Computed values

At the DFT-PBE level, AlB2-type tantalum diboride shows a volume of 9.2 Å³/atom. Experimentally, it has a volume of 8.90 Å³/atom (diffraction).
At the MACE-MPA-0 (machine-learned potential) level, LaTiO2Te (P4/mmm) shows a lowest optical phonon at the zone centre (negative if imaginary) of -427.2 cm⁻¹.
According to PBE+U, silver cobalt oxide (AgCoO₂) (R3̄m) has a computed band gap of 1.55 eV.
According to MACE-MPA-0 (machine-learned potential), Al1 Ga2 Sb3 (Imm2) has a lowest optical phonon at the zone centre (negative if imaginary) of 59.44 cm⁻¹.